TaRhRu2 [P4/mmm]
functional: GGA-PBEsol
basal-plane resistivity scaling figure of merit (ρ_0λ): 5.782 10⁻¹⁶ Ω m²
ρ_0 × λ (∥ c): 5.849 10⁻¹⁶ Ω m²

GeBi2Te4, 2D slab, +2% uniaxial strain along the shortest lattice vector, other dimensions fixed
functional: HSE
ionisation energy: 5.50 eV

matlockite-type bismuthyl bromide, ε_biax = +0.8% in the (001) plane
functional: MACE-MPA-0+D3(BJ) (machine-learned potential)
average volume per atom: 20.7 Å³ per atom
lab value: unstrained BiOBr (P4/nmm): volume 20.64 Å³/atom (diffraction)

V6GaSi [Pm-3], -1.5% biaxial strain in the (001) plane
functional: MACE-MPA-0 (machine-learned potential)
strain energy per atom: 4.832 meV per atom
half-trace of the in-plane stress tensor (compression negative): -4.168 GPa